First-principles data

PBE predicts that La4Al3FeO12 (space group Im-3m) (remark: doubtful) has a volume per atom of 11.1 A^3/atom.

PBE predicts that Sn2Ge2SeTe3 (space group Cm) (uniaxial strain ε = +1.6% along [001]) has a volume per atom of 29.6 A^3/atom.

PBEsol gives MnVNP (space group Cc) (-1.6% equibiaxial strain in (001)) a volume per atom of 10.6 A^3/atom.

PBE predicts that MnPt6Ni5 (space group P4/mmm) (+1% biaxial strain in the (001) plane) has a volume per atom of 13.7 A^3/atom.

PET-OMat-S+D3(BJ) (machine-learned potential) gives Al3NPAs (space group P3m1) (uniaxial strain ε = +2.4% along [0001]) a volume per atom of 17.5 A^3/atom.

PBEsol predicts that SnGe6Si (space group Cm) (+3% equibiaxial strain in (001)) has a volume per atom of 24.8 A^3/atom.

GFN1-xTB (tight binding) predicts that SnSi11 (space group Cm) (uniaxial strain ε = -1.5% along [001]) has a volume per atom of 22.5 A^3/atom.

Experiment gives unstrained La3InN (Pm-3m) a volume of 26.96 Å³/atom (diffraction). PET-MAD-S 1.6 (machine-learned potential) gives antiperovskite La3InN (space group Pm-3m) (+1.2% equibiaxial strain in (001)) a volume per atom of 27.1 A^3/atom.

In experiments on AgInS2 (R-3m), the volume is 19.76 Å³/atom (diffraction). MACE-MPA-0 (machine-learned potential) predicts that silver indium sulfide (space group I4/mcm) has a volume per atom of 21.4 A^3/atom.

PBE predicts that Sc2BiAlO6 (space group R3) has a volume per atom of 12.2 A^3/atom.

PBEsol gives In3GaPAs3 (space group Pmm2) (uniaxial strain ε = +0.75% along [100]) a volume per atom of 26.2 A^3/atom.

PBEsol predicts that Ga3AlP2Sb2 (space group Amm2) has a volume per atom of 24.6 A^3/atom.

In experiments on In6Se7 (P21), the volume is 25.55 Å³/atom (diffraction). PBEsol predicts that In6Se7 (space group P2_1/m) has a volume per atom of 25.3 A^3/atom.

MACE-MPA-0 (machine-learned potential) predicts that RuPdIrSi6 (space group P3m1) has a volume per atom of 15.8 A^3/atom.

PET-OMAD-S (machine-learned potential) predicts that SnSiO4 (space group I-4) (-0.5% equibiaxial strain in (110)) has a volume per atom of 17.7 A^3/atom.

PBEsol gives BaFe2SnO6 (space group P4/mmm) a volume per atom of 11.2 A^3/atom.

PBE predicts that HgMnTe2 (space group P-4m2) (+1.5% equibiaxial strain in (001)) has a volume per atom of 33.8 A^3/atom.

PBEsol gives Y2Sc2InN5 (space group I4/mmm) a volume per atom of 12.8 A^3/atom.

PBE gives Ge9Si (space group R3m) (-1% biaxial strain in the (0001) plane) a volume per atom of 23.3 A^3/atom.

SevenNet-l3i5 (machine-learned potential) gives In2CO (space group P3m1) a volume per atom of 16.8 A^3/atom.

Measurements on InSb (F-43m) find a volume of 33.85 Å³/atom (diffraction). r²SCAN gives NaCl-type indium antimonide a volume per atom of 28.2 A^3/atom.

PBE gives LaCuNCl (space group R3m) (at 3 GPa) a volume per atom of 22.4 A^3/atom.

PBEsol gives Cd3SeTe2 (space group I-4m2) (pressurized to 3 GPa) a volume per atom of 30.3 A^3/atom.

PET-MAD-S 1.6 (machine-learned potential) predicts that InAlP2 (space group P-4m2) (uniaxial strain ε = +2% along [001]) has a volume per atom of 23.1 A^3/atom.